* rhombohedral LiIrTe2 [No. 166]: GGA-PBEsol (remark: doubtful: two programs disagree under PBEsol) low-frequency dielectric constant 43.6
* cubic Zr2MoCu [No. 225]: HSE density of states within about 0.2 eV of the Fermi energy 0.578 states/eV per atom, average vF 4.844 10⁵ m/s
* monoclinic Sr2MgAl3 [No. 8]: GGA-PBEsol density of states within about 0.4 eV of the Fermi energy 0.492 states/eV per atom, VRH shear modulus G 26.90 GPa, Young's modulus (Voigt–Reuss–Hill average) 66.18 GPa, highest Γ-point phonon frequency of the simulation cell 282.6 cm^-1, isotropic Poisson ratio (VRH) 0.230, polycrystalline P-wave velocity 5.075 km s⁻¹
* rhombohedral Cd2Mg3S3Se2 [No. 160]: LDA mh* (harmonic average over directions) 0.374 m₀, VRH shear modulus G 15.52 GPa, Young's modulus (Voigt–Reuss–Hill average) 42.82 GPa, single-crystal elastic constant C11 83.79 GPa, single-crystal elastic constant C12 52.57 GPa
* tetragonal InAl2PAs2 [No. 119], at 2 GPa: WC calculated bandgap 1.21 eV
* InGa2Si [Pmmm]: HSE12 (remark: doubtful: the k-mesh, or the interpolation on it, may be too coarse) density of states within about 0.2 eV of the Fermi energy 0.364 states/eV per atom, average vF 9.681 10⁵ m/s
* chalcostibite CuSbS2 [Pnma]: GGA-PBEsol formation energy -0.30 eV/atom; vs experimental value: formation enthalpy = -127 kJ/mol (at 298 K, by electromotive force measurements)
* Ag3Cu2 [C2/m]: EAM (force field) compression modulus 118 GPa
* Cs4Au4Se2TeS [Imm2], on the lattice of Rb4Au4Se2TeS: LDA (remark: doubtful: it relaxed to a cell whose proportions differ from the given one's by over 8%) calculated bandgap 1.46 eV
* orthorhombic germanium dioxide [No. 33], +0.5% uniaxial strain along [100]: HSE calculated bandgap 5.66 eV; vs experimental value: unstrained GeO2 (rutile, P42/mnm): optical gap = 5.35 eV (direct-allowed transition)
* cubic platinum diantimonide [No. 225]: GGA-PBEsol softest optical mode frequency at q = 0 (negative if unstable) 113.1 cm^-1
* rhombohedral Ca3Ta2O8 [No. 166]: LDA (remark: doubtful) mh* (harmonic average over directions) 2.574 m₀
* orthorhombic Ta2CuRuNi2Ga2 [No. 21]: r²SCAN density of states within about 0.2 eV of the Fermi energy 0.459 states/eV per atom, VRH shear modulus G 61.74 GPa, Young's modulus (Voigt–Reuss–Hill average) 168.6 GPa, isotropic Poisson ratio (VRH) 0.365, polycrystalline P-wave velocity 4.951 km s⁻¹, vt (polycrystal) 2.281 km s⁻¹
* monoclinic Ag2HgSiS3Se [No. 8]: SevenNet-0 (machine-learned potential) VRH shear modulus G 11.56 GPa, Young's modulus (Voigt–Reuss–Hill average) 32.06 GPa, isotropic Poisson ratio (VRH) 0.387, polycrystalline P-wave velocity 3.419 km s⁻¹, vt (polycrystal) 1.470 km s⁻¹, Debye temperature (elastic) 171.3 K
* tetragonal CaPdCuP2 [No. 119]: HSE density of states within about 0.2 eV of the Fermi energy 0.172 states/eV per atom
* tetragonal KNa2SbO4 [No. 121]: r²SCAN+D3(BJ) average electron effective mass 0.47 m₀
* orthorhombic molybdenum trisulfide [No. 74], -1% biaxial strain in the (001) plane: GFN1-xTB (tight binding) softest optical mode frequency at q = 0 (negative if unstable) 69.11 cm^-1
* Ta2WPtSe8 [P3m1]: v2-sregTM calculated bandgap 0.00 eV
* monoclinic AgAuBi2O4 [No. 12]: GGA-PBEsol formation energy -0.75 eV/atom
* rhombohedral VGaF6 [No. 148], +0.75% biaxial strain in the (0001) plane: HSE (remark: without LO-TO splitting) top zone-centre optical mode 669 cm^-1
* cubic W2MnRu [No. 225]: GGA-PBEsol (remark: without LO-TO splitting) top zone-centre optical mode 137 cm^-1
* tetragonal LuCoPO [No. 129], -0.75% biaxial strain in the (001) plane: r²SCAN calculated bandgap 0.00 eV
* NaZrRhSn [F-43m]: SG4 calculated bandgap 1.16 eV
* orthorhombic K2NaLiZn2Se4 [No. 21]: GGA-PBEsol softest optical mode frequency at q = 0 (negative if unstable) 64.40 cm^-1, relative permittivity εr (electronic contribution, averaged over directions) 5.391, long-wavelength index of refraction (isotropic average) 2.322
* tetragonal NbNi4 [No. 87], on the lattice of NbPt4: PET-OMat-S (machine-learned potential) (remark: without LO-TO splitting) top zone-centre optical mode 107 cm^-1
* orthorhombic yttrium(III) selenide [No. 70]: r²SCAN volume per atom 29.1 Å3/atom
* half-Heusler TiPtGe [F-43m], +1.5% uniaxial strain along [110], other dimensions held: HSE calculated minimum direct energy gap 2.458 eV
* orthorhombic Al3BP3As [No. 25], -0.5% biaxial strain in the (001) plane: HSE calculated bandgap 1.34 eV
* Ca3Mg2Al [P4/mmm]: SCAN calculated bandgap 0.00 eV
* AgIn4AlSe8 [P-42m]: optB88-vdW (remark: without LO-TO splitting) top zone-centre optical mode 343 cm^-1
* tetragonal Fr2PBr5 [No. 107]: PBE0 volume per atom 42.4 Å3/atom
* orthorhombic YScGe2 [No. 38]: GGA-PBEsol density of states within about 0.2 eV of the Fermi energy 0.510 states/eV per atom, average vF 4.458 10⁵ m/s, VRH shear modulus G 59.02 GPa, Young's modulus (Voigt–Reuss–Hill average) 145.8 GPa, intraband plasma frequency ωp (isotropic average) 3.745 eV, orientationally averaged ρλ figure of merit 16.88 10⁻¹⁶ Ω m²